Simulation summary

Compound & Space group & System & Functional & Result & observed \\
\hline
trigonal Ga$_{15}$SbN$_{16}$ & P3m1, trigonal & - & r2SCANh & theoretical band gap including spin-orbit coupling 1.60 eV; calculated density 6.19 g/cm³; energy above the lowest-energy combination of other phases 122 meV atom⁻¹ & - \\
cubic AuCu$_{26}$ & Fm$\bar{3}$m, cubic & - & r2SCAN & calculated density 9.73 g/cm³; energy above the lowest-energy combination of other phases 9 meV atom⁻¹; cohesive energy per atom 3.87 eV atom⁻¹; DOS at E$_F$ 0.36 per eV per atom & - \\
tetragonal CuCa$_{15}$S$_{16}$ & I4/mmm, tetragonal & - & HSE06 & calculated density 2.69 g/cm³ & - \\
cubic ZnAu$_2$Zr & Fm$\bar{3}$m, cubic & - & r2SCAN+rVV10 & volume 17.6 Å³/atom & - \\
CaIr2Ge2 & I4/mmm & (001) surface, another cut & r2SCAN+rVV10 & surface formation energy 1.25 J m⁻² & - \\
AlB2-type VB2 & P6/mmm & - & r2SCAN+rVV10 & volume 7.7 Å³/atom & volume = 7.93 Å³/atom (295 K, diffraction) \\
Heusler Cu2HfAl & Fm-3m & (331) surface & r2SCAN+rVV10 & surface formation energy 2.26 J m⁻² & - \\
ZrOs & Pm-3m & (100) surface & r2SCAN & surface formation energy 2.69 J m⁻² & - \\
ScZrAu2 & Pm & (11-1) surface & r2SCAN & surface formation energy 1.34 J m⁻² & - \\
cubic ZnCu$_2$Zr & Fm$\bar{3}$m, cubic & (331) surface plane & r2SCAN+rVV10 & surface formation energy 2.14 J m⁻² & - \\
Zn3Al & I4/mmm & - & r2SCAN+rVV10 & net spin moment 0.00 μ_B/atom & - \\
cubic AlHfAu$_2$ & Fm$\bar{3}$m, cubic & compare: mixture & BEEF-vdW & formation energy calculated with the BEEF-vdW functional -0.428 eV atom⁻¹; BEEF-vdW ensemble spread in E$_{form}$ 0.159 eV atom⁻¹; ensemble spread of the energy of decomposition into competing phases 37 meV atom⁻¹; fraction of the ensemble in which it is lower in energy than the mixture of competing phases 37 % & - \\
orthorhombic Os$_3$ScB$_4$ & Cmcm, orthorhombic & - & r2SCAN+rVV10 & ΔE$_f$ -0.49 eV atom⁻¹ & - \\
tetragonal Au$_3$Sc$_2$ & I4/mmm, tetragonal & (112) surface plane & r2SCAN & work function Φ 3.72 eV & - \\
zinc-blende gallium(III) arsenide & F$\bar{4}$3m, cubic & - & r2SCAN & volume 22.7 Å³/atom & volume = 22.59 Å³/atom (diffraction) \\
cubic Zn$_{16}$AsS$_{15}$ & I$\bar{4}$3m, cubic & - & r2SCAN & shear modulus G 27 GPa; Young's modulus E 73 GPa & - \\